Calculated properties

compound	space group	case	theory	computed electronic band gap [eV]	experimental value
Li1 Sb1 Se2	R-3m, #166	-	LDA	0.5	-
Ga4 Mn1 Ni5	P4/mmm, #123	-	PBEsol+SOC	0.0	-
O6 Sn1 Y2 Zn1	C2/m, #12	at 2.5 GPa	WC	2.6	-
Hf1 Se1 Ta1 Te3	Pm, #6	-	r²SCAN+rVV10	0.0	-
TaVTi2Se8	P-1	-	SCAN+rVV10	0.0	-
La3YLu2O9	P3m1	+1.5% uniaxial strain along [0001], other dimensions held	HSE06	5.3	-
Ca1 Cd1 O1 S1	P63mc, #186	+1% uniaxial strain along [0001]	MN12-SX	2.7	-
Ir2Ni2Ge3Si	Pm	+3% biaxial strain in the (010) plane, other dimensions held	rSCAN	0.0	-
Y3AgCd2	P-3m1	-	r²SCAN	0.0	-
elpasolite Cs2AgBiCl6	-	-2.25% biaxial strain in the (001) plane, other dimensions held	evGW@r²SCAN	3.8	unstrained Cs2AgBiCl6 (elpasolite (double perovskite), Fm-3m): band gap 2.77 eV (powder, indirect)
Co3 Hg1 Zn2 Zr3	Amm2, #38	-4.5% biaxial strain in the (001) plane, other dimensions held	HISS	0.0	-
Cu2PbSeTe2	Cmc21	-	BEEF-vdW	0.0	-
CsGeN	P4/nmm	-	DD-r²SCANH	4.7	-
Ag1 Ga3 La2 Pd3 Pt1	Cm, #8	-1% biaxial strain in the (001) plane	HSE06	0.0	-
2H-Ge	-	-	r²SCANh	0.5	-
Mo1 Ta3 W2	Cmmm, #65	-0.5% biaxial strain in the (100) plane	GGA-PBEsol	0.0	-
Hf1 Nb2 Ni4 Si8 Ta1	I4mm, #107	no spin	HSEsol	0.0	-
Ni7 Ta1	P-6m2, #187	-	LDA (VWN)	0.0	-
Cu3 In2 Sn3	R-3m, #166	-	r²SCAN+rVV10	0.0	-
Hf2Ru3Ni4	C2/m	-	GGA-PBEsol	0.0	-
L12 Ni3Sn	Pm-3m, #221	-	GGA-PBEsol	0.0	Ni3Sn (P63/mmc): band gap 0 eV (a metal, no gap)
bromoform (CHBr3)	P63, #173	-	optB88-vdW	3.8	-
Cu1 Ge1 P3 Si1	Cm, #8	Cm order with 57% unlike pairs	HSE06	0.0	-
ordered In0.625Al0.375P0.5Sb0.5	R3m, #160	on the lattice of In5Al3As4Sb4	HSE03	0.0	-